formula; space group; system; theory; remark; result; experiment
Ge3S5Se; Cm, no. 8; (001) in-plane biaxial strain of +3%, no out-of-plane cell relaxation; DSH; -; calculated min. direct gap 1.401 eV; -
MgGa2Se4; Fd-3m, no. 227; fixed MgSc2Se4 cell; GW (G₀W₀@r²SCAN); -; calculated min. direct gap 1.345 eV; unstrained MgGa2Se4 (defect chalcopyrite-like, tetragonal, I-4): band gap = 2.96 eV (powder, 300 K, UV-Vis-NIR diffuse reflectance)
CdSiN2; I-42d; -1.5% biaxial strain in the (001) plane; GLLB-SC; -; calculated min. direct gap 3.534 eV; -
Ga5Al2As4Sb3; R3m, no. 160; (10-10) in-plane biaxial strain of -1.5%, no out-of-plane cell relaxation; HISS; -; "calculated min. direct gap 0.663 eV; strain-induced change in total energy 6.320 meV/atom; average in-plane stress (tensile positive) -2.785 GPa"; -
Cs2H2S; I4/mmm, no. 139; -; DSH; -; calculated min. direct gap 4.854 eV; -
InGa3As2Sb2; Amm2; at 8 GPa; r2SCAN; -; calculated min. direct gap 0.175 eV; -
HgZnSe2; P-4m2; at 3 GPa; HSE06; -; calculated min. direct gap 1.020 eV; -
LiAgSc2Se3Te; P1; -; HSE06; -; calculated min. direct gap 2.893 eV; -
BeHg3S4; I-42m; +1% biaxial strain in the (001) plane; HISS; -; "calculated min. direct gap 1.860 eV; strain-induced change in total energy 1.053 meV/atom; average in-plane stress (tensile positive) 0.765 GPa"; -
ilmenite-type ZnSnO3; R-3, no. 148; -; mTASK; -; calculated min. direct gap 3.281 eV; band gap = 3.7 eV (powder, optical absorption)
PtS2Cl2; C2/m, no. 12; +1.6% [010] uniaxial strain; HSE06+D3; -; "calculated min. direct gap 1.301 eV; strain-induced change in total energy 1.784 meV/atom; axial stress under uniaxial loading (tensile positive) 1.767 GPa"; -
BaYAgSe3; Cmcm, no. 63; -; DD-RSH-CAM; -; calculated min. direct gap 2.836 eV; -
MgOBr; C2/m, no. 12; -; HSE06+D3; -; calculated min. direct gap 4.667 eV; -
In3Ga2Al2P7; R3m, no. 160; -; HSE06; -; calculated min. direct gap 1.785 eV; -
Sc2InN3; P-3m1, no. 164; biaxially strained by -1.2% in the (0001) plane; PBE0; -; calculated min. direct gap 3.960 eV; -
CuCdI3; C2/m, no. 12; -; HSE06+D3(BJ); -; "calculated min. direct gap 2.646 eV; hole effective mass (harmonic mean over directions) 1.074 m0; polycrystalline shear modulus in the Voigt-Reuss-Hill approximation 10.63 GPa; modulus of elasticity (Hill average) 27.94 GPa; νH 0.315"; -
In3GaAlSb5; Cm, no. 8; -; TM; doubtful: the cell isn't fully relaxed; calculated min. direct gap 0.380 eV; -
Sr2MgS3; P-3m1; on the lattice of Ca2MgS3; TASK; -; calculated min. direct gap 4.325 eV; -
In2O3; R-3, no. 148; -; LDA; -; calculated min. direct gap 1.321 eV; In2O3 (cubic bixbyite, Ia-3): band gap = 2.7 eV (single crystal, photoemission)
ZrSi2C3; Imm2; +3% uniaxial strain along [010]; HSE06; -; "calculated min. direct gap 1.010 eV; strain-induced change in total energy 6.731 meV/atom; axial stress under uniaxial loading (tensile positive) 5.900 GPa"; -
RbSnSb; R3m, no. 160; fixed RbSnAs cell; HSE12; -; calculated min. direct gap 1.844 eV; -
InGaAlAs3; P3m1, no. 156; +3% strain along [0001], no Poisson relaxation; HSE06; -; calculated min. direct gap 0.779 eV; -
Na2LiAg3C6; R32; -; DD-RSH-CAM; -; calculated min. direct gap 4.818 eV; -
Sr2SnS3Se; Ama2, no. 40; -; evGW0@r²SCAN; -; calculated min. direct gap 4.111 eV; -
Al2PSb; P3m1; +1.5% uniaxial strain along [11-20]; PBEsol; doubtful: the gap is so narrow that the bands may be crossed or inverted; calculated min. direct gap 0.123 eV; -
Hf3S4Se2; P3m1; -; evGW0@r²SCAN; -; calculated min. direct gap 2.615 eV; -
SrPdPt2O6; Cmmm; -; r2SCAN; -; calculated min. direct gap 0.384 eV; -
wurtzite InP; -; -; evGW0@PBEsol; -; calculated min. direct gap 1.240 eV; InP (P63mc): band gap = 1.42 eV (nanostructure, 300 K, photoluminescence)
Ag3ScIn2Te6; C2, no. 5; -; HSE06; -; "calculated min. direct gap 1.299 eV; hole effective mass (harmonic mean over directions) 0.441 m0"; -
4H-SnS2; -; -1.2% [11-20] uniaxial strain; HSEsol; -; calculated min. direct gap 2.298 eV; unstrained SnS2 (P-3m1): smallest direct gap = 2.88 eV (optical measurement)
K2H6PbO6; R-3, no. 148; -; HSE06; -; calculated min. direct gap 3.792 eV; -
BeS; P63/mmc; -; HSE06+D3(BJ); -; calculated min. direct gap 4.487 eV; -